Simulation summary

At the HSEsol level, neutral vanadium on the Fe site in orthorhombic V<sub>2</sub>FeGa (Ama2, No. 40) (32-atom cell) shows a N(E) within ~0.4 eV of E<sub>F</sub> of 0.459 states/eV per atom.
At the HSE12 level, orthorhombic CrAsTe (Pca2<sub>1</sub>, No. 29) shows a net spin moment of 1.0 Bohr magnetons per atom.
At the hybrid DFT (HSE06) level, monoclinic Hf<sub>3</sub>Ni<sub>2</sub>Si<sub>4</sub> (C2/m, No. 12) shows an E<sub>f</sub> of -0.8 eV/atom.
According to r2SCAN+D3(BJ)-ATM, tetragonal RhPdAs(1 0 0) (P4/nmm, No. 129) (5.8 Å film) has a work function φ of 4.7 eV.
At the DFT (r2SCAN) level, rhombohedral Hf<sub>3</sub>Ti<sub>4</sub>N<sub>7</sub> (R3m, No. 160) shows an E<sub>f</sub> of -1.9 eV/atom.
At the DFT (r2SCAN) level, a neutral Ir vacancy in BaIrP (P213) (48-atom cell, from the pure elements) shows an energy of formation of 1.4 eV.
According to r2SCAN+rVV10, Cd replacing W in cubic tungsten(VI) oxide (1 in 8) has a substitution energy E<sub>sub</sub> of 12.8 eV.
According to SevenNet-0 (machine-learned potential), monoclinic BaIrPtS<sub>2</sub>O<sub>4</sub> (C2, No. 5) has a volume per atom of 18 Å³/atom.
At the vdW-DF3-opt2 level, Tl substituting for In (next to 8 In, 2 La and 2 Y) in LaYIn6 (P4/mmm) (1 in 24) shows a N(E) within ~0.4 eV of E<sub>F</sub> of 0.482 states/eV per atom.
According to SevenNet-0 (machine-learned potential), cubic InGa<sub>3</sub>Sb<sub>4</sub> (Pm-3m, No. 221) has an E<sub>f</sub> of 0.0 eV/atom.
At the hybrid DFT (HSE06) level, the (001) surface of rock-salt KBr (Fm-3m) (13.1 Å film) shows a calculated E<sub>g</sub>^dir of 5.497 eV. Experimentally, bulk KBr (Fm-3m) has a band gap of 7.4 eV.
At the DFT (r2SCAN) level, Zn replacing Al in rhombohedral Zr<sub>2</sub>V<sub>3</sub>Al (R-3m, No. 166) (1 in 4) shows a substitution energy E<sub>sub</sub> of 0.5 eV.
At the DFT (PBEsol) level, the (101) surface of ScMo2Al4 (I4/mmm) (16.5 Å film) shows a surface formation energy of 2.0 J m⁻².
According to PET-MAD-S 1.6 (machine-learned potential), the neutral Se vacancy in rhombohedral Y<sub>8</sub>NSe<sub>3</sub>S<sub>3</sub> (R-3m, No. 166) (30-atom cell, from the pure elements) has an energy of formation of 4.0 eV.
At the DD-r2SCANH level, a neutral Sr vacancy in SrSnO3 (P21/m) (30-atom cell) (remark: doubtful) shows a calculated largest E<sub>g</sub> near the Fermi energy of 2.794 eV. Experimentally, undoped SrSnO3 (perovskite, Pnma) has an optical gap of 4.06 eV.
According to hybrid DFT (HSE06), orthorhombic Ca<sub>2</sub>GeP<sub>2</sub> (Cmc2<sub>1</sub>, No. 36) has a calculated largest E<sub>g</sub> near the Fermi energy of 0.640 eV and a calculated E<sub>LUMO</sub> − E<sub>HOMO</sub> of 0.640 eV.
According to DFT (r2SCAN), the neutral Mg vacancy in trigonal BaMgZn<sub>2</sub>Al<sub>2</sub> (P-3m1, No. 164) (24-atom cell) has an average displacement of first-nearest-neighbor atoms away from the defect site of -0.066 Å and a maximum atomic displacement in the host lattice of 0.222 Å.
At the DFT (r2SCAN) level, Hg substituting for Ga in LaPdGa (P-6m2) (1 in 12) shows a N(E) within ~0.4 eV of E<sub>F</sub> of 0.697 states/eV per atom.
According to HSE12, Sc19SbGe12 (P312) has a N(E) within ~0.4 eV of E<sub>F</sub> of 0.379 states/eV per atom.
At the HISS level, calcium carbonate-IIIb shows a calculated E<sub>g</sub>^dir of 8.066 eV.
At the HSEsol level, an isolated sheet of triclinic AuGaBrI<sub>3</sub> (P1, No. 1) (2 layers) shows a calculated E<sub>g</sub>^dir of 2.823 eV.
According to rev-vdW-DF2, A15 V3Sb (Pm-3n) has a N(E) within ~0.4 eV of E<sub>F</sub> of 0.879 states/eV per atom.
At the DFT (r2SCAN) level, the neutral Si vacancy (site 2 of 4) in monoclinic Sn<sub>3</sub>Si<sub>2</sub> (Cm, No. 8) (30-atom cell) shows a N(E) within ~0.4 eV of E<sub>F</sub> of 0.232 states/eV per atom.
At the rSCAN level, rhombohedral calcium nitride bromide(11-20) (R-3m, No. 166) (3.7 Å film) shows a calculated bandgap of 1.4 eV.
At the LDA (VWN) level, cubic Np<sub>4</sub>AsP<sub>3</sub> (Im-3m, No. 229) (remark: doubtful: it includes the strain energy of another functional's geometry) shows a mixing energy relative to NpAs and NpP in the Pm-3m structure of 12.74 meV per atom.
According to SevenNet-l3i5 (machine-learned potential), rhombohedral Nb<sub>8</sub>Ru<sub>3</sub>IrCo<sub>12</sub> (R-3m, No. 166) has an E<sub>f</sub> of -0.2 eV/atom.
According to r2SCAN+rVV10+SOC, monoclinic La<sub>4</sub>PtAu<sub>2</sub>Pb (Cm, No. 8) (remark: doubtful: it includes the strain energy of another functional's geometry) has an E<sub>f</sub> of -0.9 eV/atom.
According to PBEsol+SOC, Na replacing Al in zinc-blende aluminum nitride (1 in 27) has a net magnetic moment of the simulation cell (spin only) of 1.999 μB, a highest spin magnetic moment among all atomic sites of 0.264 μB and a maximum absolute local orbital moment of 0.000 μB.
At the HISS level, Ag2PbMnCl6 (R-3) shows a calculated bandgap of 4.7 eV.
According to hybrid DFT (HSE06), monoclinic Li<sub>2</sub>CaBr<sub>4</sub>(1 1 0) (C2/m, No. 12) (12.1 Å film) has a calculated bandgap of 5.6 eV.
At the DFT (r2SCAN) level, rhombohedral YZr<sub>2</sub>Ni<sub>9</sub> (R-3m, No. 166) shows a volume per atom of 13 Å³/atom.
According to DFT (r2SCAN), rhombohedral Au<sub>2</sub>AgZn(11-20) (R-3m, No. 166) (4.3 Å film) has a mean NN distance of 2.668 Å, a slab thickness between the outermost nuclei of 2.921 Å and a shortest interatomic distance of 2.603 Å.